First-principles data

Q: What does SevenNet-l3i5 (machine-learned potential) give for tetragonal SiS2 (space group I-42d, tetragonal) (-4.5% uniaxial strain along [100]) (remark: without LO-TO splitting)?
A: The highest-frequency Γ mode without LO–TO splitting is 509 1/cm.
Measurements on unstrained SiS2 (bulk chain structure of edge-sharing tetrahedra, Ibam) find a highest zone-centre phonon of 630 cm⁻¹ (Raman).

Task: estimate the RPBE result for Na2LiF3 (space group P-3m1) (+2% biaxial strain in the (0001) plane).
Answer: E_strain 2.609 meV atom⁻¹ and mean in-plane stress (negative in compression) 1.711 GPa

Task: estimate the PET-OMat-S (machine-learned potential) result for FeCoB (space group Cm, monoclinic) (-0.8% uniaxial strain along [010]).
Answer: E_strain 0.557 meV atom⁻¹ and uniaxial tensile stress (negative in compression) -2.460 GPa

Q: What does DFT (LDA) give for ordered Mg0.75Zn0.25O (space group Cm, monoclinic)?
A: The formation enthalpy is -2.8 eV per atom.

Q: What does DFT-r2SCAN give for Cu2CdSnO4 (space group C2/m)?
A: The m_e* is 0.47 m_0.

Task: estimate the DFT-PBEsol result for Li3Cd (space group Fm-3m, cubic) (+0.75% uniaxial strain along [111]).
Answer: E_strain 0.050 meV atom⁻¹ and uniaxial tensile stress (negative in compression) 0.284 GPa

Q: What does DFT-PBEsol give for TiVO4 (space group I-4m2, tetragonal) (-1% biaxial strain in the (110) plane)?
A: The atomic volume is 11 Å³ per atom.

Q: What does PET-OMAD-S+D3(BJ) (machine-learned potential) give for K3SbTe4 (space group R3c, rhombohedral) (remark: doubtful)?
A: The Voigt–Reuss–Hill shear modulus is 12.31 GPa, the VRH-averaged elastic modulus E is 31.79 GPa, the highest zone-center phonon frequency of the computed cell is 191.7 1/cm, the Poisson's ratio from the Hill-averaged bulk and shear moduli is 0.291, the isotropic aggregate V_P is 2.958 km s⁻¹ and the polycrystalline transverse sound velocity is 1.606 km s⁻¹.

Task: estimate the PBE+D3(BJ) result for VHfTaSe6 (space group P3m1, trigonal) (+3% biaxial strain in the (0001) plane).
Answer: lattice parameter a 3.622 Å, unit-cell edge length c 17.63 Å, mass per unit volume 7.331 g/cc, average nearest-neighbor distance ⟨d_NN⟩ 2.605 Å, distance from selenium to the closest atom in its first coordination shell 2.536 Å and largest Se–ligand distance in the first coordination shell 2.653 Å

Task: estimate the WC result for ZrRuSi2 (space group Pmc21, orthorhombic).
Answer: electronic density of states near the Fermi level (within about 0.2 eV) 0.470 states/eV per atom

Q: What does DFT-PBE give for ordered ScIn0.5Ga0.5O3 (space group R3, rhombohedral) (-2.25% biaxial strain in the (10-10) plane)?
A: The atomic volume is 11 Å³ per atom.

Q: What does DFT-PBEsol give for SnO2 (space group P6222, hexagonal)?
A: The atomic volume is 23 Å³ per atom.
When SnO2 (P42/mnm) is measured, the volume is 11.91 Å³/atom (diffraction).

Task: estimate the PBE+U result for LiSr2Mn3O6 (space group Fmmm).
Answer: atomic volume 13 Å³ per atom

Task: estimate the PBEsol+D3 result for GaAl2P3 (space group P3m1, trigonal) (-2.4% biaxial strain in the (0001) plane).
Answer: calculated band gap 1.2 eV

Task: estimate the PET-OMat-S (machine-learned potential) result for Ti3MoSi3Ge (space group Pm, monoclinic) (remark: without LO-TO splitting).
Answer: highest-frequency Γ mode without LO–TO splitting 438 1/cm

Q: What does PET-OMat-S (machine-learned potential) give for ordered Ge0.2Si0.8C (space group I-4m2, tetragonal) (+1.6% biaxial strain in the (001) plane)?
A: The atomic volume is 11 Å³ per atom.

Task: estimate the PBE+U result for CaMn3V4O12 (space group Cm, monoclinic).
Answer: magnetic moment 0.9 μB/atom

Task: estimate the DFT-HSE06 result for SrPbZrTiO6 (space group I-4, tetragonal).
Answer: calculated band gap 3.8 eV

Q: What does SevenNet-0 (machine-learned potential) give for Ni5Au3 (space group I4/mmm, tetragonal)?
A: The single-crystal elastic constant C44 is 61.05 GPa.

Task: estimate the DFT-PBEsol result for Ti3Al (space group P63/mmc) (remark: doubtful: it includes the strain energy of another functional's geometry).
Answer: formation enthalpy -0.3 eV per atom
Measurements on Ti3Al (P63/mmc) find a formation enthalpy of -100 kJ/mol.

Q: What does DFT-PBEsol give for SrPbTi2O6 (space group P4/mmm, tetragonal) (+2.25% biaxial strain in the (001) plane)?
A: The lattice strain Δd/d_0 of the (001) planes is -1.446 %.

Q: What does DFT-r2SCAN give for Al3PAsSb (space group P3m1, trigonal) (-1.5% biaxial strain in the (0001) plane)?
A: The calculated band gap is 0.6 eV.

Q: What does DFT (LDA) give for LaAlO3 (space group I4/mcm, tetragonal) (at 9 GPa)?
A: The mass per unit volume is 7.011 g/cc, the average nearest-neighbor distance ⟨d_NN⟩ is 1.985 Å and the smallest separation between any aluminum atom and another atom is 1.854 Å.
Measurements on LaAlO3 (perovskite, R-3c) at ambient pressure find a density of 6.532 g/cm³ (from unit-cell volume).

Task: estimate the rigid-ion Morse (force field) result for Zr2TiSiO8 (space group I-4, tetragonal).
Answer: Voigt–Reuss–Hill shear modulus 104.3 GPa, VRH-averaged elastic modulus E 274.4 GPa, single-crystal elastic constant C11 451.7 GPa, single-crystal elastic constant C12 222.4 GPa, single-crystal elastic constant C13 130.4 GPa and single-crystal elastic constant C33 383.5 GPa

Task: estimate the DFT-PBE result for TiFeCoPt (space group P4mm, tetragonal).
Answer: atomic volume 14 Å³ per atom

Task: estimate the DFT-PBEsol result for Hf5CO4 (space group R-3m, rhombohedral).
Answer: formation enthalpy -2.1 eV per atom

Q: What does PET-MAD-S 1.6 (machine-learned potential) give for W2Ru3 (space group I4/mmm) (remark: without LO-TO splitting)?
A: The highest-frequency Γ mode without LO–TO splitting is 217 1/cm.

Q: What does DFT (LDA) give for AgAlO2 (space group R-3m, rhombohedral)?
A: The atomic volume is 10 Å³ per atom.
Measurements on AgAlO2 (P63/mmc) find a volume of 11.09 Å³/atom (diffraction).

Task: estimate the DFT-r2SCAN result for HfZrTi2O8 (space group Pmm2).
Answer: atomic volume 11 Å³ per atom

Task: estimate the DFT-HSE06 result for Cs2NaBiF6 (space group Fm-3m).
Answer: calculated direct gap E_g,dir 6.787 eV

Task: estimate the DFT-PBEsol result for ordered Si0.25Ge0.75 (space group P-6m2, hexagonal) (remark: doubtful: the gap is so narrow that the bands may be crossed or inverted).
Answer: calculated direct gap E_g,dir 0.275 eV

Task: estimate the DFT-PBE result for Cs2S3 (space group Cmc21, orthorhombic).
Answer: m_e* 0.71 m_0